1. ordered CaS₀.₅Se₀.₅ [P6̄m2, No. 187]: GGA-PBE static k value 8.5
2. barium bromide [Fm3̄m, No. 225], in the BaCl₂ lattice: GGA-PBE static k value 6.6
3. hafnium silicate [F4̄3m, No. 216]: LDA static k value 3.8; vs experimental value: HfSiO4 (I41/amd): static permittivity = 9.71 (powder, LCR meter at 1 MHz)
4. CsBiF6 [R-3], +1% biaxial strain in the (0001) plane: GGA-PBE static k value 6.1
5. ordered Ga₀.₅Al₁.₅O₃ [R3̄, No. 148]: GGA-PBEsol static k value 10.3
6. YAgTe₂ [P4̄2₁m, No. 113], ε_[110] = -2%, uniaxial: GGA-PBEsol (remark: doubtful) static k value 18.6
7. wurtzite cadmium sulfide [P6₃mc, No. 186]: r²SCAN static k value 8.9; vs experimental value: static permittivity = 8.7 (wurtzite, 298 K, clamped)
8. Ba₂SnZrO₆ [P4/mmm, No. 123]: GGA-PBEsol static k value 34.1
9. AlBN₂ [P4̄m2, No. 115], sheared by +3.6% between the [100] and [001] axes: GGA-PBEsol static k value 10.3
10. wurtzite aluminum antimonide, +2.4% biaxial strain in (0001), no Poisson relaxation: GGA-PBEsol (remark: doubtful) static k value 13.7; vs experimental value: unstrained AlSb (F-43m): static permittivity = 11.21 (300 K, from infrared measurement)
11. wurtzite BAs [P63mc]: GGA-PBE static k value 9.8
12. wurtzite silicon carbide, at 5 gigapascals: GGA-PBE static k value 10.4; vs experimental value: SiC (phase not stated) at ambient pressure: static permittivity = 10.03
13. β-silicon nitride [P6₃/m, No. 176], at 5 gigapascals: GGA-PBEsol static k value 8.1; vs experimental value: Si3N4 (P63/m) at ambient pressure: static permittivity = 7.9 (ceramic, hot-pressed, at 10 GHz)
14. InGaAlP₃ [Imm2, No. 44], -2% biaxial strain parallel to (001): GGA-PBE static k value 12.5
15. ordered Mg₀.₅Zn₀.₅I₂ [P2/m, No. 10]: PBE+D3(BJ) static k value 11.8
16. TiGeO₄ [F4̄3m, No. 216]: GGA-PBE static k value 5.3
17. silver aluminum telluride [I4̄2d, No. 122], +1.6% biaxial strain in (001), no Poisson relaxation: GGA-PBE (remark: doubtful) static k value 11.3
18. tetragonal germanium dioxide, at 6 gigapascals: GGA-PBEsol static k value 13.1; vs experimental value: GeO2 (P42/mnm) at ambient pressure: static permittivity = 14.5 (single crystal, in the basal plane, infrared reflectance)
19. lead fluoride [P4₁2₁2, No. 92], in the SnF₂ lattice: GGA-PBEsol static k value 20.3; vs experimental value: unstrained PbF2 (phase not stated): static permittivity = 26.3 (298 K)
20. ordered AlP₀.₅As₀.₅ [R3m, No. 160], +1.2% biaxial strain parallel to (0001): GGA-PBE static k value 11.1
21. strontium gallium tantalate [I4/m, No. 87], ε_[001] = -1%, uniaxial: GGA-PBEsol static k value 27.4; vs experimental value: unstrained Sr2GaTaO6 (phase not stated): static permittivity = 27 (ceramic, microwave frequency)
22. O1-NiO2 [P-3m1], +0.75% biaxial strain in the (0001) plane: PBE+D3(BJ) (remark: doubtful) static k value 16.2
23. ordered Li₀.₅Na₀.₅Cl₀.₅Br₀.₅ [R3m, No. 160]: GGA-PBEsol static k value 9.2
24. ordered Hf₀.₅Zr₀.₅NF [P4̄m2, No. 115], [110] axis strained by +3%, remaining dimensions unchanged: GGA-PBEsol static k value 37.2
25. anatase titanium dioxide: GGA-PBEsol static k value 48.5; vs experimental value: static permittivity = 31 (anatase, average over directions)
26. Sc₈InGaAl₂N₁₂ [P1̄, No. 2], -4.5% biaxial strain in (001), no Poisson relaxation: r²SCAN (remark: doubtful) static k value 31.7
27. MgBe₂As₂ [P3̄m1, No. 164]: LDA static k value 18.2
28. wurtz-stannite Li₂CdSnS₄, +1.2% biaxial strain parallel to (001): r²SCAN static k value 7.6
29. ordered Sc₀.₂₅Al₀.₇₅N [Pm3̄m, No. 221], ε_[110] = +1%, uniaxial: GGA-PBEsol static k value 35.5; vs experimental value: Sc0.25Al0.75N (wurtzite, P63mc): static permittivity = 12.5 (film, along c, impedance spectroscopy)
30. MoSSe [P6̄m2, No. 187], +0.8% biaxial strain parallel to (0001): PBE+D3(BJ) (remark: doubtful) static k value 14.2
31. LiNiO6I [P312]: GGA-PBE (remark: doubtful) static k value 15.7
32. BeBr2 [Ibam], -2.4% uniaxial strain along [001]: PBE+D3(BJ) static k value 4.1